Computed values

## Al3B5N8 (Pm, #6)
PBE+D3(BJ) results
cell length a: 4.801 angstrom
b: 2.681 angstrom
c-axis length: 12.67 angstrom
crystallographic density D_x: 2.546 g cm⁻³
average nearest-neighbor distance ⟨d_NN⟩: 1.520 angstrom
lattice angle β of the conventional cell: 98.73 deg

## sodium cobalt bismuth oxide (NaCoBiO4) (P4_322, #95)
PBE+U results
cell length a: 6.457 angstrom
c-axis length: 9.057 angstrom

## Na4B2O5 (C2/c)
GGA-PBE results
cell length a: 10.70 angstrom
b: 8.069 angstrom
c-axis length: 6.410 angstrom
crystallographic density D_x: 2.474 g cm⁻³
average nearest-neighbor distance ⟨d_NN⟩: 1.737 angstrom
lattice angle β of the conventional cell: 110.0 deg
measured: a = 10.618, b = 8.015, c = 6.287 Å (on the paper's own axes)

## TiNiSi2 (P4/mmm), +3% biaxial strain in the (001) plane
GGA-PBEsol results
cell length a: 3.888 angstrom
c-axis length: 3.412 angstrom
crystallographic density D_x: 5.238 g cm⁻³
average nearest-neighbor distance ⟨d_NN⟩: 2.587 angstrom
shortest center-to-vertex distance in the Ti coordination polyhedron: 2.587 angstrom
longest center-to-vertex distance in the Ti coordination polyhedron: 2.749 angstrom

## ordered Hf0.5Zr0.5N (P4/mmm, #123), biaxially strained by -2% in the (001) plane
GGA-PBEsol results
cell length a: 3.135 angstrom
c-axis length: 4.559 angstrom
crystallographic density D_x: 11.04 g cm⁻³
average nearest-neighbor distance ⟨d_NN⟩: 2.217 angstrom
shortest center-to-vertex distance in the Hf coordination polyhedron: 2.217 angstrom
longest center-to-vertex distance in the Hf coordination polyhedron: 2.279 angstrom

## Bi4INO4 (C2/m, #12)
GGA-PBEsol results
cell length a: 12.07 angstrom
b: 3.634 angstrom
c-axis length: 8.601 angstrom
crystallographic density D_x: 9.356 g cm⁻³
average nearest-neighbor distance ⟨d_NN⟩: 2.331 angstrom
lattice angle β of the conventional cell: 101.7 deg

## silver(I) nitrate (AgNO3) (R3c, #161), under uniaxial strain of -2% in the [0001] direction
GGA-PBEsol results
cell length a: 5.125 angstrom
c-axis length: 16.62 angstrom
crystallographic density D_x: 4.477 g cm⁻³
average nearest-neighbor distance ⟨d_NN⟩: 1.491 angstrom
shortest center-to-vertex distance in the N coordination polyhedron: 1.263 angstrom
longest center-to-vertex distance in the N coordination polyhedron: 1.263 angstrom
measured: unstrained AgNO3 (Pbca): density 4.352 g/cm³ (292 K); unstrained AgNO3 (R3c): a = 5.16, c = 16.58 Å (diffraction structure determination)

## Co-Ag compound CoAg3 (P-6m2, #187), biaxially strained by +1% in the (0001) plane
GGA-PBE results
cell length a: 2.853 angstrom
c-axis length: 9.301 angstrom
crystallographic density D_x: 9.688 g cm⁻³
average nearest-neighbor distance ⟨d_NN⟩: 2.769 angstrom
shortest center-to-vertex distance in the Ag coordination polyhedron: 2.740 angstrom
longest center-to-vertex distance in the Ag coordination polyhedron: 2.961 angstrom

## BiSbTe3 (R3m, #160)
GGA-PBEsol results
cell length a: 4.418 angstrom
c-axis length: 27.75 angstrom
crystallographic density D_x: 7.578 g cm⁻³
average nearest-neighbor distance ⟨d_NN⟩: 3.131 angstrom
shortest center-to-vertex distance in the Sb coordination polyhedron: 3.108 angstrom
longest center-to-vertex distance in the Sb coordination polyhedron: 3.141 angstrom

## WSSe (P-6m2), at 4.5 GPa
PBE+D3(BJ) results
cell length a: 3.175 angstrom
c-axis length: 23.98 angstrom
crystallographic density D_x: 9.359 g cm⁻³
average nearest-neighbor distance ⟨d_NN⟩: 2.447 angstrom
shortest center-to-vertex distance in the Se coordination polyhedron: 2.509 angstrom
longest center-to-vertex distance in the Se coordination polyhedron: 2.515 angstrom

## strontium hafnium ruthenium oxide (Sr2HfRuO6) (I4/m, #87)
GGA-PBE results
cell length a: 5.687 angstrom
c-axis length: 8.127 angstrom
crystallographic density D_x: 6.960 g cm⁻³
average nearest-neighbor distance ⟨d_NN⟩: 2.137 angstrom

## lithium indium sulfide (LiInS2) (Pna2_1, #33)
GGA-PBEsol results
cell length a: 6.895 angstrom
b: 8.043 angstrom
c-axis length: 6.482 angstrom
crystallographic density D_x: 3.434 g cm⁻³
average nearest-neighbor distance ⟨d_NN⟩: 2.429 angstrom
measured: a = 6.887, b = 8.05, c = 6.474 Å (diffraction, on the paper's own axes), density 3.54 g/cm³ (orthorhombic)

## Er-Mn-Al compound ErMn4Al8 (I4/mmm, #139)
GGA-PBE results
cell length a: 8.813 angstrom
c-axis length: 5.021 angstrom
measured: a = 8.892, c = 5.117 Å (CeMn4Al8 type)

## ordered Hf0.2Zr0.8N (R-3m, #166), biaxially strained by -1% in the (0001) plane
GGA-PBE results
cell length a: 3.209 angstrom
c-axis length: 40.05 angstrom
crystallographic density D_x: 8.555 g cm⁻³
average nearest-neighbor distance ⟨d_NN⟩: 2.271 angstrom
shortest center-to-vertex distance in the Zr coordination polyhedron: 2.279 angstrom
longest center-to-vertex distance in the Zr coordination polyhedron: 2.320 angstrom

## Ag-In-Sn compound AgIn2Sn2 (I4mm, #107)
GGA-PBEsol results
cell length a: 3.249 angstrom
c-axis length: 22.61 angstrom
crystallographic density D_x: 8.001 g cm⁻³
average nearest-neighbor distance ⟨d_NN⟩: 3.100 angstrom
shortest center-to-vertex distance in the Sn coordination polyhedron: 3.021 angstrom
longest center-to-vertex distance in the Sn coordination polyhedron: 3.398 angstrom

## wolframite-type scandium tantalate, 5 GPa
GGA-PBE results
cell length a: 4.809 angstrom
b: 5.687 angstrom
c-axis length: 5.111 angstrom
crystallographic density D_x: 6.890 g cm⁻³
average nearest-neighbor distance ⟨d_NN⟩: 1.958 angstrom
avg. NN distance at the Sc site (8 neighbors): 2.384 angstrom

## pyrite-type platinum diphosphide
GGA-PBEsol results
cell length a: 5.694 angstrom
crystallographic density D_x: 9.248 g cm⁻³
average nearest-neighbor distance ⟨d_NN⟩: 2.254 angstrom
shortest center-to-vertex distance in the P coordination polyhedron: 2.186 angstrom
longest center-to-vertex distance in the P coordination polyhedron: 2.389 angstrom
measured: a = 5.69 Å (C2 (pyrite type), diffraction), density 9.25 g/cm³ (pyrite)

## palladium nickel carbide (PdNi2C2) (Cmcm, #63)
GGA-PBE results
cell length a: 2.685 angstrom
b: 10.56 angstrom
c-axis length: 14.93 angstrom

## TaTi3Si4 (Pmmm), -1% uniaxial strain along [001]
GGA-PBEsol results
cell length a: 3.568 angstrom
b: 4.352 angstrom
c-axis length: 7.465 angstrom
crystallographic density D_x: 6.258 g cm⁻³
average nearest-neighbor distance ⟨d_NN⟩: 2.574 angstrom
shortest center-to-vertex distance in the Si coordination polyhedron: 2.555 angstrom

## indium gallium arsenide (In6GaAs7) (R3m, #160), biaxially strained by +1% in the (0001) plane
GGA-PBE results
cell length a: 4.379 angstrom
c-axis length: 73.92 angstrom
crystallographic density D_x: 5.207 g cm⁻³
average nearest-neighbor distance ⟨d_NN⟩: 2.649 angstrom
shortest center-to-vertex distance in the As coordination polyhedron: 2.497 angstrom
longest center-to-vertex distance in the As coordination polyhedron: 2.686 angstrom

## magnesium cadmium zinc selenide (MgCd2ZnSe4) (I-4, #82), biaxially strained by -2.4% in the (001) plane
GGA-PBE results
cell length a: 5.887 angstrom
c-axis length: 12.41 angstrom
crystallographic density D_x: 4.867 g cm⁻³
average nearest-neighbor distance ⟨d_NN⟩: 2.540 angstrom
shortest center-to-vertex distance in the Mg coordination polyhedron: 2.577 angstrom
longest center-to-vertex distance in the Mg coordination polyhedron: 2.577 angstrom

## LuYCo4 (F-43m), spins ferromagnetic
GGA-PBE results
cell length a: 7.114 angstrom
crystallographic density D_x: 9.216 g cm⁻³
average nearest-neighbor distance ⟨d_NN⟩: 2.654 angstrom

## BaSr2Cr2O7 (I4/mmm)
PBE+U results
cell length a: 3.880 angstrom
c-axis length: 20.91 angstrom

## germanium oxide (GeO2) (Ima2, #46)
GGA-PBEsol results
cell length a: 10.91 angstrom
b: 8.310 angstrom
c-axis length: 5.080 angstrom
crystallographic density D_x: 3.018 g cm⁻³
average nearest-neighbor distance ⟨d_NN⟩: 1.745 angstrom
d_min(Ge–any atom): 1.735 angstrom
measured: GeO2 (rutile, P42/mnm): density 6.2777 g/cm³ (298 K, X-ray density)